KBaBO3 in C2/m by DFT (r2SCAN) => mean atomic volume 15.4 Å3/atom
hexagonal La2O3 in P-3m1 by r²SCAN+rVV10 => mean atomic volume 16.2 Å3/atom [expt.: La2O3 (Ia-3): volume 18.62 Å³/atom (diffraction)]
Sr<sub>2</sub>Ca<sub>2</sub>As<sub>2</sub>O in I4/mmm by r²SCAN+rVV10 => mean atomic volume 24.3 Å3/atom
TiTcSn<sub>4</sub> in I422 by DFT (r2SCAN) => mean atomic volume 20.7 Å3/atom
C16 Zr<sub>2</sub>Ni in I4/mcm by DFT (r2SCAN) => mean atomic volume 18.3 Å3/atom [expt.: volume 18.47 Å³/atom (diffraction)]
minrecordite CaZn(CO<sub>3</sub>)<sub>2</sub> by DFT (r2SCAN) => mean atomic volume 10.7 Å3/atom
SrPd<sub>4</sub>Sb<sub>2</sub> in I4/mcm by r²SCAN+rVV10 => mean atomic volume 20.1 Å3/atom
alpha-pentatantalum trisilicide in I4/mcm by DFT (r2SCAN) => mean atomic volume 15.8 Å3/atom [expt.: volume 15.44 Å³/atom (diffraction)]